crystal, space group, case, method, remark, heat of formation [eV/atom], experiment
rock-salt gallium monotelluride, -, -, MACE-MPA-0 (machine-learned potential), -, -0.26, "GaTe (C2/m): formation enthalpy = -78 kJ/mol (298 K, calorimetry)"
vanadium silicide V3Si2, P4/mbm, -, MS1, doubtful: it includes the strain energy of another functional's geometry, -0.43, -
Nb2CN, Imm2, -, RPA@r²SCAN, -, -0.75, -
Hf2Ta2CN3, P-3m1, -, GGA-PBEsol, -, -1.39, -
Ta-Rh compound TaRh3, P6_3/mmc, -, PET-OMat-S (machine-learned potential), -, -0.59, -
Ag-Cu compound AgCu8, R-3, -, PET-MAD-S 1.6 (machine-learned potential), -, 0.05, -
Cd5STe2Se2, C2/m, -, r²SCAN, -, -0.53, -
Ni-In compound Ni3In, I4/mmm, -, BEEF-vdW, doubtful: it includes the strain energy of another functional's geometry, -0.03, Ni3In (P63/mmc): formation enthalpy = -47.1 kJ/mol (at 298 K)
Pd-Rh-Ru compound PdRhRu12, P2/m, -, r²SCAN+SOC, doubtful: it includes the strain energy of another functional's geometry, 0.12, -
HfNbCN, P3m1, -, PET-MAD-S 1.6 (machine-learned potential), -, -1.26, -
K2TlPO4, Imm2, -, r²SCAN+D4, -, -2.16, -
h-ditungsten trinitride, -, "isolated sheet, number of layers: 1", optB88-vdW, doubtful: it includes the strain energy of another functional's geometry, -0.21, -
LaYLu4N6, C2, -, PET-MAD-S 1.6 (machine-learned potential), -, -1.97, -
ruthenium chromium oxide RuCrO4, Cmmm, -, GGA-PBEsol, -, -1.51, -
Pt-Ag compound Pt5Ag4, I4/mmm, -, HSE, doubtful: it includes the strain energy of another functional's geometry, 0.00, -
Mg-Y-Zn compound MgY2Zn4, C2/m, -, PET-MAD-S 1.6 (machine-learned potential), -, -0.39, -
Zr4C3P, R-3m, -, r²SCAN, -, -1.17, -
calcium rhodium antimonide Ca2Rh2Sb, C2/c, -, r²SCAN, -, -0.77, -
SnMoSe3Te, Pm, "sheet, 1 layer", r²SCAN+rVV10, -, -0.14, -
HgZn4S3Te2, R3m, -, r²SCAN, -, -0.59, -
Ti6Si2CF6, P-31m, -, DFT-LDA, doubtful: it includes the strain energy of another functional's geometry, -2.12, -
Sc-Co-Ag compound Sc5CoAg4, P4/mmm, -, GGA-PBEsol, -, -0.31, -
La2ZnO4, C2/m, -, r²SCAN+D4, -, -3.09, -
Mn-Co-Pt-Ni compound Mn3Co2Pt3Ni4, P4mm, -, r²SCAN, -, -0.26, -
V-W-Al compound VWAl, P3m1, -, HSE, doubtful: it includes the strain energy of another functional's geometry, -0.23, -
B8C4SeS3, C2, -, GGA-PBEsol, -, -0.16, -
Sc6Zr3S2O, C2/m, -, r²SCAN+D3(BJ), -, -1.16, -
Zr-Ni-Al-Ga compound Zr8Ni2AlGa, P422, -, N12, -, -0.37, -
NaAlAsO4F, C2/c, -, SevenNet-l3i5+D3(BJ) (machine-learned potential), -, -2.28, -
Rh-Co compound RhCo4, R-3m, -, r²SCAN, -, 0.03, -
Cr-Fe-Co compound CrFe3Co8, Cm, -, GGA-PBEsol, doubtful, 0.04, -
tantalum aluminum carbide Ta3Al2C, P4_132, -, mBEEF, -, -0.47, -